Calculated properties

Formula  Symmetry  System  Functional  Cell volume per atom [Å³/atom]  experiment
SbNO  Cc  -  MS2  19.9  -
Ti3Al  Fmmm  -  MACE-MPA-0 (machine-learned potential)  16.7  Ti3Al (P63/mmc): volume 16.72 Å³/atom (300 K, diffraction)
SbNS2F6  C2/m, #12  at 3 GPa  rVV10  14.7  -
K3Ag3Sb2  R-3m, #166  -  PET-MAD-S 1.6 (machine-learned potential)  31.3  -
NbTeS  P2/m  -  rVV10  23.9  -
CaZnAgGa  F-43m  -  LDA  17.9  -
Mg2Cd2S3Te  R3m, #160  -  vdW-DF3-opt2  26.6  -
Ni5Si  Cmmm, #65  -  LDA  10.0  -
KRbMgZn2Se4  Cm, #8  -  SevenNet-l3i5 (machine-learned potential)  26.9  -
RhAsTe  P2_13, #198  -  PET-MAD-S 1.6 (machine-learned potential)  19.9  -
In2BiSbS6  Pmn2_1, #31  +0.75% biaxial strain in the (100) plane  HSE06  25.2  -
Ca6Se3O2  C2/m, #12  +0.5% biaxial strain in the (001) plane  r²SCAN  22.9  -